Calculated properties

BeTe (space group P42/mnm) by DFT (r2SCAN) => V/N 23.8 Å³/atom
cubic AsLa4 (space group Pm-3m) by WC => V/N 38.2 Å³/atom
cubic ordered Mg0.75Zn0.25Se (space group P-43m) by DFT-PBEsol => V/N 25.2 Å³/atom
trigonal ordered In0.25Ga0.75P0.5Sb0.5 (space group P3m1) by PET-OMat-S (machine-learned potential) => V/N 26.8 Å³/atom
tetragonal BiTiZr (space group I4/mmm) by TM => V/N 21.9 Å³/atom
MnOsAl (space group P4/nmm), -1% uniaxial strain along [100] by DFT-PBEsol => V/N 12.4 Å³/atom
tetragonal Au4BNi2Ti2 (space group I4/mmm) by DFT (r2SCAN) => V/N 14.8 Å³/atom
cubic trichromium silicide (space group Pm-3n), -2.4% (001) biaxial strain by hybrid DFT (HSE06) => V/N 10.6 Å³/atom; vs expt.: unstrained Cr3Si (Pm-3n): volume = 11.81 Å³/atom (diffraction)
triclinic CaGeTe2 (space group P1) by optB88-vdW => V/N 31.5 Å³/atom
orthorhombic ordered Mg0.8Zn0.2O (space group Immm), -2% (010) biaxial strain by DFT-PBEsol => V/N 9.2 Å³/atom
cubic Au7Pd (space group Fm-3m) by optB86b-vdW => V/N 17.1 Å³/atom
monoclinic ordered Rb0.5K0.5BiF4 (space group C2/m) by DFT-PBEsol (remark: doubtful: two programs disagree under PBEsol) => V/N 17.6 Å³/atom
K2TeBr4I2 (space group I4/m) by HISS => V/N 37.9 Å³/atom
trigonal BaLaP2Pd2 (space group P-3m1) by vdW-DF3-opt2 => V/N 22.5 Å³/atom
AlInGaBAs4 (space group Pm) by PET-OMat-S (machine-learned potential) => V/N 22.3 Å³/atom
monoclinic O16Sc7Sr4Y (space group Pm), pressure: 8 GPa by DFT (r2SCAN) => V/N 12.1 Å³/atom